- monoclinic scandium iron beryllium silicide (Sc2FeBeSi) (#12): r²SCAN volume 16 Å3/atom
- BaSiF6 (F-43m): PBE0 volume 16 Å3/atom; vs lab value: BaSiF6 (R-3m): volume 13.08 Å³/atom (diffraction)
- monoclinic lithium chromium molybdenum oxide (LiCrMo2O8) (#3): r2SCAN+U volume 11 Å3/atom
- trigonal ThY2O4F2 (#164): r²SCAN volume 14 Å3/atom
- hexagonal lithium beryllium molybdenum oxide (LiBeMoO3) (#186): r2SCAN+U volume 9 Å3/atom
- tetragonal copper neptunium fluoride (CuNpF6) (#87): r²SCAN volume 18 Å3/atom
- monoclinic bismuth bromide (BiBr3) (#14): r2SCAN+D4 volume 33 Å3/atom; vs lab value: volume 33.01 Å³/atom (diffraction)
- 3R-zirconium dichloride: r2SCAN+D3 volume 21 Å3/atom; vs lab value: volume 21.33 Å³/atom (diffraction)
- rhombohedral Si3B7C3P7 (#160): PBE volume 11 Å3/atom
- stannite copper cadmium tin sulfide (#121): r²SCAN volume 21 Å3/atom
- U2SbN2 (I4/mmm): r²SCAN volume 19 Å3/atom; vs lab value: volume 18.70 Å³/atom (diffraction)
- orthorhombic cesium cobalt sulfide (Cs2CoS2) (#72): r²SCAN volume 32 Å3/atom
- trigonal tantalum diselenide (TaSe2) (#164): r2SCAN+D4 volume 23 Å3/atom; vs lab value: TaSe2 (P63/mmc): volume 21.75 Å³/atom (diffraction)
- Sb2O5 (F-43m): r²SCAN volume 16 Å3/atom; vs lab value: Sb2O5 (C2/c): volume 11.37 Å³/atom (diffraction)
- orthorhombic FeGd2C2Br (#38): PBE volume 18 Å3/atom
- tetragonal yttrium zirconium antimonide (YZrSb) (#139): PBEsol volume 24 Å3/atom